First-principles data

* MgHg3SeTe3 [R3m], +1.6% biaxial strain in the (0001) plane, other dimensions held: r²SCAN (remark: without LO-TO splitting) ω_max(Γ) 246 cm-1
* LaAu2ZnGa [I-4m2]: PET-OMat-S (machine-learned potential) (remark: doubtful: it relaxed to a cell whose proportions differ from the given one's by over 8%) volume 21.5 Å3/atom
* Sn3Ge2C [I-4m2]: r²SCAN heat of formation 0.46 eV per atom
* Zn2Si2P2SbAs [P1]: GGA-PBEsol volume 21.2 Å3/atom
* TiPt6Pd [P4/mmm], +2% biaxial strain in the (001) plane, other dimensions held: r²SCAN lowest zone-center optical phonon frequency (negative if imaginary) 81.45 cm-1
* SrPb5Te6 [C2/m], on the lattice of SrSn5Te6: HSE ⟨d_NN⟩ 3.199 Å, average nearest-neighbor distance at the 6-coordinate Pb site 3.209 Å
* MnCo4Cd2In [Pmmm], on the lattice of MnCo4Al2In: SevenNet-l3i5 (machine-learned potential) (remark: without LO-TO splitting) ω_max(Γ) 300 cm-1
* Hf2Pt2ZnHg [C2/m]: optB86b-vdW (remark: doubtful: it includes the strain energy of another functional's geometry) heat of formation -0.75 eV per atom
* CaLa2Ir [R3m], at 6 GPa: r²SCAN electronic density of states near the Fermi level (within about 0.2 eV) 1.090 states/eV per atom, average v_F 2.807 10⁵ m/s
* PbZn5S4Te2 [Cm]: GGA-PBEsol electron band mass 0.37 mₑ
* In2Ge2O7 [C2/m], at 12 GPa: r²SCAN volume 12.0 Å3/atom [experimental value: In2Ge2O7 (C2/m) at ambient pressure: volume 12.54 Å³/atom (diffraction)]
* LaFeF6 [Fm-3m], +1.6% biaxial strain in the (110) plane: GGA-PBEsol maximum atom-resolved spin moment 4.063 μB, E(ε) − E(0) 3.501 meV atom⁻¹, direction-averaged in-plane stress σ_ip (positive for tension) 1.789 GPa
* W2O2I3Br5 [P1]: DFT-LDA calculated bandgap energy 0.43 eV
* SrScZn2Ga2 [P-3m1]: r²SCAN elastic constant C33 89.70 GPa, elastic constant C44 35.10 GPa, polycrystalline Poisson's ratio ν (Hill average) 0.202, longitudinal wave velocity of the polycrystalline aggregate 4.794 km/s, isotropic aggregate V_S 2.930 km/s, θ_D from the mean sound velocity 349.9 K
* CoPd7 [Fm-3m]: HSE (remark: doubtful) electronic density of states near the Fermi level (within about 0.2 eV) 0.485 states/eV per atom
* SrZn2AlSi [Imm2], on the lattice of CaZn2AlSi: r²SCAN ⟨d_NN⟩ 2.621 Å, average nearest-neighbor distance at the 16-coordinate Sr site 3.275 Å
* Ti2Ru2NiCuAl2 [P-4m2]: MS-PBEl volume 13.6 Å3/atom
* AgAl3 [Pmmm]: PET-OMAD-S (machine-learned potential) (remark: without LO-TO splitting) ω_max(Γ) 291 cm-1
* Ir3WO8 [Immm]: r2SCAN+D3(BJ)-ATM heat of formation -1.27 eV per atom
* PbB2SeS3 [C2]: SCAN (remark: doubtful: it includes the strain energy of another functional's geometry) formation energy referenced to the I422 phases of PbB2Se4 and PbB2S4 3.499 meV atom⁻¹
* bixbyite In2O3 [Ia-3], +2.4% biaxial strain in the (001) plane: PET-OMAD-S+D3(BJ) (machine-learned potential) volume 13.2 Å3/atom [experimental value: unstrained In2O3 (Ia-3): volume 12.94 Å³/atom (diffraction)]
* Sr2CuO3 [Immm], +2% uniaxial strain along [001]: PBEsol+DMFT maximum equal-time d-shell moment 0.768 μB
* Cd3SnSe4 [I-42m]: DFT-LDA calculated E_g^dir 1.420 eV
* MgZr2Rh3 [P4/mmm]: r²SCAN volume 16.9 Å3/atom